{"formula": "Y2SrS4", "sg": "P2/m", "xc": "r2SCAN", "cell volume per atom [A^3/atom]": 27}
{"formula": "GaAuSc", "sg": "Imm2", "xc": "PET-OMAD-S (machine-learned potential)", "compression modulus [GPa]": 106}
{"formula": "Cu4ScGd", "sg": "P21/m", "xc": "SevenNet-l3i5 (machine-learned potential)", "compression modulus [GPa]": 89}
{"formula": "Ge4H8N2S2", "sg": "C2/c", "xc": "PBE0", "calculated lowest direct bandgap [eV]": 4.647}
{"formula": "GeSiC", "sg": "I-4m2", "case": "+3% biaxial (001) strain at constant perpendicular cell length", "xc": "OFR2", "calculated energy band gap [eV]": 0.0}
{"formula": "Co3PtNi2", "sg": "P3m1", "xc": "PBEsol", "N(E) within ~0.2 eV of EF [states/eV per atom]": 1.084, "electron spin polarization in an energy window around EF [%]": -70.49, "highest spin magnetic moment among all atomic sites [Bohr magnetons]": 1.758}
{"formula": "Mg3Au4Co", "sg": "I4/mmm", "xc": "PBEsol", "cell volume per atom [A^3/atom]": 16}
{"formula": "Mo", "sg": "Im-3m", "case": "-0.75% biaxial strain in the (111) plane", "xc": "r2SCAN", "cell volume per atom [A^3/atom]": 16, "expt.": "unstrained Mo (Im-3m): volume 15.57 Å³/atom (diffraction)"}
{"formula": "HfSn4S4Se6", "sg": "P3m1", "case": "+2% biaxial strain in the (0001) plane, other dimensions held", "xc": "rev-vdW-DF2", "median optical transition energy [eV]": 3.641, "strain energy Es [meV atom⁻¹]": 8.006, "direction-averaged in-plane stress σip (positive for tension) [GPa]": 2.551}
{"formula": "Zn4Be3S5Se2", "sg": "R3m", "case": "[1-100], [0001] shear strain component = +4.5%", "xc": "r2SCAN", "harmonic mean of the directional hole effective masses [m_0]": 0.512, "strain energy Es [meV atom⁻¹]": 4.147, "shear stress [GPa]": 1.641}
{"formula": "Mo2Sb3", "sg": "R-3c", "xc": "LDA", "remark": "doubtful: it includes the strain energy of another functional's geometry", "formation enthalpy [eV/atom]": 0.2}
{"formula": "InZnCuSe3", "sg": "Cm", "xc": "r2SCAN", "polycrystalline shear modulus in the Voigt-Reuss-Hill approximation [GPa]": 25.36, "Young's modulus E in the Hill approximation [GPa]": 67.01, "Poisson's ratio νH in the Hill approximation": 0.321, "longitudinal sound speed in the polycrystalline material [km s⁻¹]": 4.161, "transverse elastic wave velocity in the polycrystal [km s⁻¹]": 2.136}
{"formula": "NbSrNO2", "sg": "Ima2", "xc": "HSE06", "calculated lowest direct bandgap [eV]": 2.733, "expt.": "NbSrNO2 (alloy, I4/mcm): band gap 1.9 eV (optical absorption edge)"}
{"formula": "LaAu4Zn3", "sg": "P4/mmm", "xc": "PET-OMat-S (machine-learned potential)", "formation enthalpy [eV/atom]": -0.4}
{"formula": "CoNi5", "sg": "P-62m", "case": "+1% biaxial strain in the (0001) plane", "xc": "PBEsol", "lattice parameter a [Å]": 4.286, "cell parameter along the c axis [Å]": 3.972, "density [g/cm³]": 9.260, "⟨dNN⟩ [Å]": 2.445, "shortest bond length from Ni to its first coordination sphere [Å]": 2.444, "maximum first-shell Ni–neighbour separation r_max [Å]": 2.478}
{"formula": "Ga5Al3Se5S3", "sg": "P3m1", "case": "at 1.5 GPa", "xc": "GLLB-SC", "remark": "doubtful", "effective mass of electrons [m_0]": 0.63}